First-principles data

MgNiTi2O6 in R3 was studied in HSE06, where its highest spin moment of any atom equals 1.701 Bohr magnetons. Within PBE+D3(BJ), AsCu3 in I-43d is found to have an electronic DOS in a window of about ±0.4 eV centered on the Fermi energy of 0.231 states/eV per atom. Within PBE, Ba2O6TiZr in Fm-3m ([111] axis strained uniaxially by -0.5%) is found to have an atomic volume of 14.0 Å³/atom. When AlO3Y (P63/mmc) is measured, the volume is 12.34 Å³/atom (diffraction). orthorhombic AlO3Y was studied in MACE-MPA-0+D3(BJ) (machine-learned potential), where its atomic volume equals 10.3 Å³/atom. B2 FeRh in Pm-3m (-4.5% (001) biaxial strain, out-of-plane dimension fixed) was studied in PBEsol, where its frequency of the lowest Γ-point optical mode (negative values denote imaginary frequencies) equals 237.8 cm⁻¹. Within HSEsol, O4SiSn in F-43m is found to have a calculated lowest direct bandgap of 4.851 eV. CO4Si in C222_1 was studied in r²SCAN, where its atomic volume equals 10.1 Å³/atom. Within PBE, ZrSiO4 in C2 is found to have a mean distance d_avg of the 4 nearest atoms from the Zr site of 1.958 angstrom. Within PBEsol, BaSi2 in R-3m (on the lattice of CaSi2) (remark: doubtful: the cells may differ in a second way, such as a distortion that only some of them made, so their differences needn't come from the stated change) is found to have an electronic DOS in a window of about ±0.2 eV centered on the Fermi energy of 0.245 states/eV per atom. Within PBEsol, Ge3O8Sn in Immm ([010] axis strained uniaxially by +0.8%) is found to have a cell parameter a of 5.929 angstrom, a lattice parameter b of 6.395 angstrom, a unit-cell edge length c of 6.451 angstrom, a D_calc of 6.308 g/cc, an average nearest-neighbour interatomic distance of 1.906 angstrom and a shortest O nearest-neighbour distance of 1.882 angstrom. Within PET-OMat-S (machine-learned potential), AuInSn2 in P-3m1 (remark: without LO-TO splitting) is found to have a highest optical phonon frequency at Γ of 127 cm⁻¹. GaGeSbSe4 in I-4m2 was studied in CHGNet 0.3.0 (machine-learned potential), where its atomic volume equals 25.2 Å³/atom. Within PBE, FeO3Sb in R3m ([0001] axis strained uniaxially by -0.75%) is found to have an effective mass of electrons of 3.07 m₀. AlBN2 in P3m1 was studied in PBE (remark: without LO-TO splitting), where its highest optical phonon frequency at Γ equals 1004 cm⁻¹. S4Se4Sn3Ti in P-3m1 was studied in PET-OMAD-S+D3(BJ) (machine-learned potential), where its elastic tensor component C44 equals 15.92 GPa and its ν (Hill average) equals 0.259. CoFe4NiPt2 in Cm (-2.25% (001) biaxial strain, out-of-plane dimension fixed) was studied in PBEsol, where its magnetization M equals 1.63 μB/atom. Ca2ZrTiO6 in P4/mmm was studied in PBEsol, where its ΔHf equals -3.17 eV/atom. HfO8Ti2V in Pm ([100] axis strained uniaxially by +2.4%) was studied in BLYP, where its highest spin moment of any atom equals 0.982 Bohr magnetons. In experiments on Te (P3121), the volume is 33.99 Å³/atom (diffraction). Te in Pm-3m was studied in PET-MAD-S 1.6 (machine-learned potential), where its atomic volume equals 32.4 Å³/atom. Within PBE, AsIn5P4 in R3m (biaxial ε∥ = -1.5%, (0001) plane) is found to have an E(ε) − E(0) of 4.870 meV per atom and an average of the two in-plane principal stresses (tension taken as positive) of -1.950 GPa. Within r²SCAN, MnO7Y4 in C2/m is found to have a magnetization M of 0.00 μB/atom. Within PBE+U, clinopyroxene CrGe2NaO6 is found to have a ΔHf of -2.21 eV/atom. Within vdW-DF-cx, BaSe3 in P-421m (+2.25% biaxial strain in the (001) plane, other dimensions held) is found to have an E(ε) − E(0) of 8.298 meV per atom and an average of the two in-plane principal stresses (tension taken as positive) of 2.077 GPa. Within PBE, F6FeK2Mg in C2/m is found to have a magnetization M of 0.40 μB/atom.